[DFT (r2SCAN)] AlCo3Lu2 (R-3m): shear modulus = 48 GPa, Young's modulus = 125 GPa
[r²SCAN+rVV10] NbAlO3 (R-3): density = 5.52 g/cm³, energy above competing phases = 125 meV/atom, cohesive energy = 6.66 eV/atom
[DFT (r2SCAN)] Ra3GeO5 (I4/mcm), (111)-oriented surface: surface energy = 0.85 J/m²
[HSE06+D3] hafnium(IV) selenide (P-3m1): calculated band gap = 0.81 eV; vs experimental value: band gap = 1.13 eV (1T octahedral layered)
[DFT (r2SCAN)] NiPuC2 (Amm2): largest atomic moment = 4.69 μB, magnetisation = 0.00 T, size of the spin polarisation at Fermi level = 0.00 %, lead of parallel spins over the best other order = -20 meV per magnetic atom
[HSEsol] Ga16ZnPb7Te16Se16 (P1): formation energy = -0.53 eV per atom
[DFT (r2SCAN)] VSnO4 (Cmmm), (010)-oriented surface: adsorption energy of CO on a metal or metalloid ion = -0.35 eV
[r²SCAN+U] MgCr2O4 (Fd-3m): energy of a vacancy of O in a face = 5.56 eV
[hybrid DFT (HSE06)] BeCdGe2P4 (I-42m): formation energy = -0.20 eV per atom
[DFT (r2SCAN)] Zr2TiN2 (C2/m), (101) surface: surface energy = 1.92 J/m²
[DFT (r2SCAN)] Zr4GeC2 (Cmcm): formation energy = -0.91 eV per atom
[an estimate of Ce³⁺'s light (PBEsol ΔSCF and a learned potential's force constants)] Gd2SiO5 (Pnma): estimated Stokes shift of Ce³⁺ = 0.18 eV, estimated width of each of Ce³⁺'s two emission bands at 300 K = 177 meV